Crystal  Space group  System  Functional  Remark  Result  experiment
O4 Si1 Ti1  C2/m  (100) face, 4.4 Å slab  r2SCAN meta-GGA  -  E_vac − E_VBM 6.22 eV  -
Al1 In1 N3 Sc1  P3m1  neutral vacant Al site (Va_Al), 24 atoms/cell  r2SCAN meta-GGA  doubtful: the moment doesn't fit the electron count, so bands are partly filled on this k-mesh  total spin magnetic moment of the cell 2.416 Bohr magnetons; maximum local spin moment 0.399 Bohr magnetons  -
In2GaN3  Cmc21  (100) surface, 15.6 Å film  HSE06@PBE  -  computed lowest direct bandgap 1.217 eV  -
Li3Sb  P63/mmc  (11-20) surface, 4.6 Å film  HSE06@PBE  -  computed lowest direct bandgap 1.360 eV  Li3Sb (Fm-3m): smallest direct gap = 3.1 eV (film, optical)
Mo1 O3  -  two-dimensional crystal  DFT (PBEsol)  -  unit cell dimension a 3.664 Å; unit-cell parameter b 3.876 Å; thickness between the outermost atoms 6.229 Å  -
Zn2STe  R3m  neutral Zn-on-Te antisite, 28-atom cell, from the pure elements  MACE-MPA-0 (machine-learned potential)  -  defect formation energy 2.52 eV  -
Se1 Ta2  P4/nmm  neutral B interstitial (B_i), 24 atoms/cell  r²SCAN+D3(BJ)  -  largest displacement magnitude among host-lattice atoms 0.358 Å  -
SrCeO3  P3m1  neutral Sr vacancy, under -1.5% of biaxial strain in the (0001) plane (on the ordered crystal's own axes), 45-atom cell, from the pure elements  r2SCAN meta-GGA  doubtful: it includes the strain energy of another functional's geometry  defect formation energy 9.60 eV  -
Ge1 N8 Si3 Zn4  P-4  Mg on the Zn site (Mg_Zn) (site 3 of 3), 1 in every 8 substituted  DFT (PBE)  -  computed widest band gap in the vicinity of the Fermi level 2.988 eV; computed gap between the highest occupied and lowest unoccupied levels 2.988 eV  -
ordered Cd0.75Hg0.25Te  Cm  (010) face, 11.5 Å slab  DFT (PBEsol)  -  ⟨dNN⟩ 2.778 Å; slab thickness between the outermost nuclei 9.619 Å; separation of the closest pair of atoms 2.742 Å  -
ordered GaP0.5Sb0.5  R3m  -  DFT (PBEsol)  -  computed gap between the highest occupied and lowest unoccupied levels 0.000 eV  -
hexagonal ZnTe  P6_3mc  (11-20) face, 8.6 Å slab  DFT (PBEsol)  -  electron affinity χ 3.24 eV  ZnTe (cubic, F-43m): electron affinity = 3.5 eV
GaAl2PAs2  P3m1  neutral As vacancy (next to 3 Al and 1 Ga), 24-atom cell  DFT (PBEsol)  doubtful: the moment doesn't fit the electron count, so bands are partly filled on this k-mesh  total spin magnetic moment of the cell 0.824 Bohr magnetons; maximum local spin moment 0.058 Bohr magnetons  -
As4 Fe1 Ni1  R-3m  -  PET-OMat-S (machine-learned potential)  -  min. optical phonon freq. at Γ (imag. as negative) 84.59 cm⁻¹  -
InGaAlAs3  P3m1  (11-20) surface, 6.3 Å film  DFT (PBE)  -  surface formation energy 0.57 J m⁻²  -
Ge5 Si7  R3  -  DFT (PBE)  -  computed widest band gap in the vicinity of the Fermi level 0.449 eV; computed gap between the highest occupied and lowest unoccupied levels 0.449 eV  -
antiperovskite Sr3SnO  -  P on the Sn site (P_Sn), 1 in every 7 substituted  DFT (PBEsol)  -  substitution energy 0.40 eV  -
Cd2 Hg1 S2 Se1  P3m1  (11-20) face, 4.3 Å slab  HSE06@PBE  -  computed lowest direct bandgap 2.523 eV  -
Sb4SeTe5  C2/m  sheet, 1 layer  HSEsol  -  computed lowest direct bandgap 1.169 eV  -
mitrofanovite Pt3Te4  -  -  DFT (PBE)  -  unit cell dimension a 4.045 Å; unit-cell parameter c 36.62 Å  a = 3.99, c = 35.4 Å (trigonal layered mitrofanovite, single crystal, hexagonal setting, synchrotron X-ray diffraction)
Hg1 Mg2 Te4 Zn1  R3m  -  DFT (PBE)  -  bulk modulus B 36 GPa  -
WMoS2Te2  P-6m2  -  PBE+D3(BJ)  -  unit cell dimension a 3.312 Å; unit-cell parameter c 12.83 Å  -
Ga1 In3 S1 Se3  P3m1  -  DFT-LDA  -  computed widest band gap in the vicinity of the Fermi level 0.209 eV; computed gap between the highest occupied and lowest unoccupied levels 0.209 eV  -
Hf2ZrC3  Immm  -  DFT-LDA  -  DOS within ~0.2 eV of EF 0.143 states/eV per atom  -